Simulation summary

[PBEsol+SOC] ZnV2CrN (P4/mmm) (remark: doubtful): magnetic moment per atom = 0.08 Bohr magnetons per atom
[GGA-PBEsol] HgSnPb2Te4 (P2/m): V/N = 31.2 Å³/atom
[r²SCAN+rVV10] C18H12N4 (P-1), at 2 GPa: V/N = 9.3 Å³/atom [experimental value: C18H12N4 (P-1) at ambient pressure: volume = 11.19 Å³/atom (295 K, diffraction)]
[r²SCAN] InPt7 (Fm-3m): bulk modulus K = 245 GPa
[r²SCAN] TiY3O6 (R3): magnetic moment per atom = 0.10 Bohr magnetons per atom
[GGA-PBEsol] Fe2AgGa3 (P4/mmm), spins alternating (100) planes: average DOS within approximately ±0.4 eV of the Fermi level = 0.846 states/eV per atom, maximum site-projected spin moment = 0.491 μB, E − E_FM (reference started ferromagnetic) = 6.09 meV per Fe atom
[HSE] Al2Rb2Se3S (P1), at 4 GPa: V/N = 26.6 Å³/atom
[r²SCAN] β-NaFeO2-type zinc germanium dinitride: harmonic average of the effective mass of holes over crystal directions = 0.559 m₀
[GGA-PBEsol] Ag2SbInTe4 (C2) (remark: doubtful: it relaxed to a cell whose proportions differ from the given one's by over 8%): electron effective mass = 0.25 m₀
[CHGNet 0.3.0 (machine-learned potential)] Al12Rh3Ir (Imm2), +3.6% shear strain between [100] and [001]: strain energy = 0.381 meV/atom, shearing stress = 0.279 GPa
[PET-MAD-S 1.6 (machine-learned potential)] Zn6AuRuSr2 (C2/m) (remark: doubtful; without LO-TO splitting): highest optical phonon frequency at Γ = 309 cm⁻¹
[GGA-PBEsol] Mg3P2 (C2/m), -0.8% biaxial strain in the (001) plane: strain energy = 1.023 meV/atom, average in-plane stress (tensile positive) = -1.040 GPa
[SevenNet-0 (machine-learned potential)] SnCaF6 (Fm-3m): V/N = 19.4 Å³/atom
[PET-OMAD-S (machine-learned potential)] Zn4HgS2Te3 (Cm): formation energy from the elements = -0.45 eV atom⁻¹
[optB88-vdW] Zr2Hf2CN3 (P3m1), +3% biaxial strain in the (0001) plane: average DOS within approximately ±0.2 eV of the Fermi level = 0.255 states/eV per atom
[B3PW91] B4BiAsSb2 (Amm2): E_onset (α = 10 μm⁻¹) = 3.617 eV, reflectance (589 nm) = 28.93 %, refractive index at 589 nm = 3.328, optical extinction coefficient at a wavelength of 589 nm = 0.022, refractive index at 193 nm = 2.895, optical extinction coefficient at a wavelength of 193 nm = 3.563
[r²SCAN] SnFe4Hf3 (R-3m): ρ_calc = 12.17 g cm⁻³, mean nearest-neighbor separation = 2.665 angstrom, a = 4.379 angstrom, c = 21.63 angstrom, average distance from the Sn site to its 8 nearest neighbors = 2.709 angstrom
[PBEsol+D3] Zn2KCsP2 (P-3m1): V/N = 25.1 Å³/atom
[r²SCAN] PdTcO4 (P21/c): average distance from the Tc site to its 6 nearest neighbors = 1.936 angstrom
[DFT-LDA] bismuthyl iodide, two-dimensional crystal, +0.75% biaxial strain in its plane: electron effective mass = 0.17 m₀
[r²SCAN] Al2Ga3N4P (R3m), at 3 GPa: V/N = 12.3 Å³/atom
[Stillinger-Weber (force field)] Cd5Zn2S6Se (R3m), -3% uniaxial strain along [0001]: strain energy = 7.735 meV/atom, uniaxial stress (tension positive) = -3.475 GPa
[MACE-MPA-0 (machine-learned potential)] Pd6Co (C2/m): bulk modulus K = 157 GPa
[GGA-PBEsol] ZnHg3STe3 (R3m): modulus of rigidity (Hill average) = 14.52 GPa, Young's modulus E in the Hill approximation = 39.37 GPa, second-order elastic constant C11 = 70.10 GPa, second-order elastic constant C12 = 37.23 GPa, second-order elastic constant C13 = 29.28 GPa, second-order elastic constant C33 = 76.81 GPa
[r²SCAN] Ga2InTeSe2, two-dimensional crystal, +3% uniaxial strain in its plane, at right angles to a shortest lattice vector, other dimensions held (remark: doubtful): valence band maximum below the vacuum level = 5.53 eV
[r²SCAN] CoFeCrYC (Pmmm), -1.5% biaxial strain in the (001) plane: magnetic moment per atom = 0.77 Bohr magnetons per atom
[LAK] WMoB4 (R-3m), R-3m order with 14% unlike pairs: average DOS within approximately ±0.4 eV of the Fermi level = 0.273 states/eV per atom
[r²SCAN+rVV10] Pt2NbSe4Te2 (Cm): a = 19.12 angstrom, lattice parameter b = 3.704 angstrom, c = 6.051 angstrom, ρ_calc = 8.174 g cm⁻³, mean nearest-neighbor separation = 2.549 angstrom, β (conventional cell) = 91.68 deg
[BEEF-vdW] Fe5Al3 (Cmmm), -0.75% uniaxial strain along [001] (remark: doubtful): strain energy = 2.507 meV/atom, uniaxial stress (tension positive) = -3.339 GPa
[PET-OMat-S (machine-learned potential)] In3Al2P5 (R3m), -3% biaxial strain in the (11-20) plane, other dimensions held: strain energy = 23.09 meV/atom, average in-plane stress (tensile positive) = -5.449 GPa
[r²SCAN] Au6Hf4CdMg3 (Pm): average first-shell bond length around the Au site = 3.000 angstrom
[GGA-PBEsol] MnFe4Co3 (Pmm2) (remark: doubtful): formation energy from the elements = 0.03 eV atom⁻¹